Simulation summary

Within r2SCAN, Ra2CmNbO6 (space group Fm-3m) is found to have a volume of 16.2 Å³/atom.
Within r2SCAN+rVV10, RbLa3O4F2 (space group P-3m1) is found to have a volume of 17.5 Å³/atom.
KTlPb2S3 (space group Cc) was studied in r2SCAN+rVV10, where its volume equals 29.8 Å³/atom.
When Y6FeSb2 (P-62m) is measured, the volume is 26.85 Å³/atom (diffraction). Y6FeSb2 (space group P-62m) was studied in PBE, where its volume equals 27.2 Å³/atom.